Simulation summary

B2 RuGa [Pm-3m]; RPBE; total magnetic moment per atom 0.00 Bohr magnetons per atom
thallium bismuth sulfide (TlBiS$_2$) [R$\bar{3}$m]; BEEF-vdW; theoretical lowest direct bandgap 0.72 eV; vs measured: band gap = 0.4 eV
Bi$_4$O$_3$(BO$_3$)$_2$ [P2$_1$/c]; r2SCANh; theoretical band-gap energy 3.99 eV; vs measured: band gap = 3.02 eV
CsVO3 [Pbcm]; r²SCAN; theoretical band-gap energy 3.41 eV; vs measured: optical gap = 3.37 eV (powder, indirect transition, Tauc plot)
NbCo$_3$ [P6$_3$mc]; PET-OMat (a learned potential that was trained on PBE), at its own relaxed structure and not DFT's; E$_f$ -0.09 eV per atom; vs measured: NbCo3 (phase not stated): formation enthalpy = -14.1 kcal/mol (298 K)
cesium tin(IV) iodide (Cs$_2$SnI$_6$) [Fm$\bar{3}$m], on the r2SCAN+rVV10 structure; CAM-B3LYP; theoretical band-gap energy 3.20 eV
palmierite-type barium orthovanadate, on the r2SCAN structure; DD-r2SCANH with spin-orbit coupling; theoretical band-gap energy 6.65 eV; vs measured: optical gap = 4.0 eV (rhombohedral, fundamental absorption boundary, optical absorption)
ErFeO3 [Pnma]; HSE06+D3 (remark: 4f levels left out); theoretical band-gap energy 3.64 eV; vs measured: ErFeO3 (Pnma): band gap = 2.1 eV (nanostructure)
orthorhombic VIr; HSE06+D3; V spin moment 0.00 μ_B
B1 lithium chloride; PET-MAD, harmonic, on a structure that the potential relaxed and DFT didn't; zone-center TO phonon frequency 192 cm⁻¹; vs measured: zone-centre TO phonon = 191 cm⁻¹ (infrared reflectivity oscillator fit)
CrSi [P213]; PBEsol; E$_f$ -0.37 eV per atom; vs measured: formation enthalpy = -15 kcal/mol (298 K)
NaCaB5O6(OH)6·5H2O [P-1]; vdW-DF2; E$_f$ -1.69 eV per atom